Computed values

Compound, Space group, System, Theory, Ionization energy [eV], measured
AlGaSc2N4, P4/mmm, "(110)-oriented surface, slab thickness = 10.8 Å", HSE06, 4.39, -
In3AsSb2, Imm2, "(010) surface, 20.3 Å film", PBEsol, 4.57, -
InTe, -, 2D sheet, r²SCAN, 5.69, -
Cu2O, Pn-3m, "(111) surface, 4.9 Å film", AM05, 5.23, "ionisation energy 5.78 eV ((111) face, 90 K, 6 eV laser photoemission)"
HfTiS4, Pc, "(010) surface, 11.9 Å film", PBEsol, 5.78, -
β-Sn3N4, -, "(0001)-oriented surface, slab thickness = 5.2 Å", r²SCAN, 5.82, Sn3N4 (Fd-3m): ionisation energy 5.9 eV (film)
Al4PAs2Sb, P3m1, "(11-20)-oriented surface, slab thickness = 4.1 Å", PBE, 5.56, -
altaite (PbTe), -, "(001)-oriented surface, slab thickness = 12.9 Å", HSE06@PBE, 4.81, PbTe (Fm-3m): ionisation energy 5 eV (photoemission threshold)